When cubic Al2 Mg3 O12 Si3 (space group Ia-3d) is calculated with BEEF-vdW, the bulk modulus is 160 GPa. Experimentally, Al2 Mg3 O12 Si3 (Ia-3d) has a bulk modulus of 179 GPa (pyrope, single crystal, isothermal, static compression).
We ran MS2 on pyrite-type PtSb2 (space group Pa-3) and found that its bulk modulus is 123 GPa.
We ran HSEsol on rock-salt EuSe and found that its bulk modulus is 48 GPa. Experiment gives it a bulk modulus of 52 GPa (high-pressure compression).
When delafossite PdCrO2 is calculated with optB88-vdW, the bulk modulus is 174 GPa.
We ran PBEsol, Reuss's bound at 300 K, on the crystal relaxed again in that on spinel Ge3N4 and found that its bulk modulus is 224 GPa. When it is measured, the bulk modulus is 322 GPa (laser ultrasonics).
We ran DFT (LDA) on rutile ZnF2 (space group P42/mnm) and found that its bulk modulus is 128 GPa. Measurements on it find a bulk modulus of 105 GPa.
We ran HSE06+D3 on rock-salt ZrC (space group Fm-3m) and found that its bulk modulus is 252 GPa. In the lab, ZrC (Fm-3m) shows a bulk modulus of 223.1 GPa (rock salt, single crystal, from stiffness constants).
When β-LiGaO2 is calculated with RPBE, the bulk modulus is 78 GPa.
We ran vdW-DF3-opt2, Reuss's bound, as under hydrostatic pressure on otavite (CdCO3) (space group R-3c) and found that its bulk modulus is 94 GPa. Measurements on CdCO3 (R-3c) find a bulk modulus of 97 GPa (calcite structure, powder, 300 K, high-pressure energy-dispersive XRD).
We ran r2SCAN0 on rhombohedral B4C (space group R-3m) and found that its bulk modulus is 243 GPa. Experiment gives B4C (R-3m) a bulk modulus of 255 GPa.
We ran LAK on tetragonal CsPb2Br5 and found that its bulk modulus is 16 GPa. In experiments on it, the bulk modulus is 11.5 GPa (tetragonal layered, high-pressure diffraction).
We ran revPBE+D3 on antifluorite Be2B (space group Fm-3m) and found that its bulk modulus is 161 GPa. As measured, it has a bulk modulus of 126 GPa (ceramic, ultrasonic velocity).
When monoclinic La1 O4 P1 (space group P21/c) is calculated with revPBE, Reuss's bound, as under hydrostatic pressure, the bulk modulus is 85 GPa. Experimentally, it has a bulk modulus of 117 GPa (polycrystal).
When H-phase Ti2CS is calculated with vdW-DF-cx, the bulk modulus is 193 GPa. Experimentally, it has a bulk modulus of 191 GPa (powder, 298 K, high-pressure XRD).
When cubic HgTe (space group F-43m) is calculated with DFT (PBEsol), the bulk modulus is 42 GPa. Experiment gives it a bulk modulus of 47.59 GPa.
When thenardite-type Cd2SiO4 is calculated with vdW-DF2, the bulk modulus is 104 GPa. When Cd2SiO4 (Fddd) is measured, the bulk modulus is 119.5 GPa (thenardite structure, high-pressure structure refinement).
When cubic RbBH4 (space group F-43m) is calculated with DFT (LDA), the bulk modulus is 19 GPa. In experiments on RbBH4 (Fm-3m), the bulk modulus is 14.5 GPa.
When beta-Mo2N is calculated with r2SCANh, the bulk modulus is 333 GPa. In the lab, Mo2N (phase not stated) shows a bulk modulus of 301 GPa.
We ran vdW-DF3-opt2 on filled skutterudite CeFe4P12 (space group Im-3) and found that its bulk modulus is 164 GPa. Experimentally, CeFe4P12 (Im-3) has a bulk modulus of 162 GPa (filled skutterudite, high-pressure X-ray diffraction).
When rock-salt VN (space group Fm-3m) is calculated with AM05, the bulk modulus is 347 GPa. When VN (B1, Fm-3m) is measured, the bulk modulus is 268 GPa (film on MgO substrate).
When osbornite (TiN) is calculated with BLYP, the bulk modulus is 258 GPa. In experiments on it, the bulk modulus is 292 GPa.
We ran rev-vdW-DF2, Reuss's bound, as under hydrostatic pressure on layered LiCoO2 (space group R-3m) and found that its bulk modulus is 149 GPa. In the lab, it shows a bulk modulus of 149.2 GPa.
When ulexite (NaCaB5O6(OH)6·5H2O) is calculated with vdW-DF2, the bulk modulus is 36 GPa.
When szomolnokite (FeSO4·H2O) (space group C2/c) is calculated with revPBE+D3, Reuss's bound, as under hydrostatic pressure (remark: D3 may have made this false), the bulk modulus is 46 GPa. In experiments on it, the bulk modulus is 45.2 GPa (high-pressure XRD).
We ran PET-OMat, Reuss's bound at 300 K, on a structure that the potential relaxed and DFT didn't on Rh (space group Fm-3m) and found that its bulk modulus is 241 GPa. As measured, Rh (Fm-3m) has a bulk modulus of 269 GPa.
When rutile MnF2 (space group P42/mnm) is calculated with r2SCAN0, the bulk modulus is 100 GPa. Measurements on it find a bulk modulus of 88.47 GPa (rutile, 300 K, isothermal, Hill average of single-crystal constants, pulse ultrasonic).
We ran BLYP on wurtzite CdSe (space group P63mc) and found that its bulk modulus is 38 GPa. In experiments on it, the bulk modulus is 53 GPa (wurtzite).
When tetragonal Ce1 In5 Rh1 (space group P4/mmm) is calculated with revPBE+D3, the bulk modulus is 79 GPa. In the lab, it shows a bulk modulus of 78.4 GPa (tetragonal HoCoGa5 type, powder, 295 K, high-pressure x-ray diffraction).
When orthorhombic N1 Na1 O2 (space group Imm2) is calculated with BLYP, Reuss's bound, as under hydrostatic pressure, the bulk modulus is 22 GPa. As measured, N1 Na1 O2 (Imm2) has a bulk modulus of 21.9 GPa (single crystal, X-ray diffraction in a diamond anvil cell).
When 2H-MoSe2 (space group P63/mmc) is calculated with vdW-DF3-opt2, the bulk modulus is 51 GPa. Measurements on it find a bulk modulus of 45.7 GPa (2H, high-pressure X-ray diffraction).
We ran r2SCAN, Reuss's bound at 300 K on wolframite-type MgWO4 and found that its bulk modulus is 141 GPa. In the lab, MgWO4 (P2/c) shows a bulk modulus of 144 GPa (single crystal, high-pressure single-crystal diffraction of Macavei and Schulz).
When C15 CaAl2 is calculated with rev-vdW-DF2, the bulk modulus is 58 GPa. In the lab, it shows a bulk modulus of 47 GPa.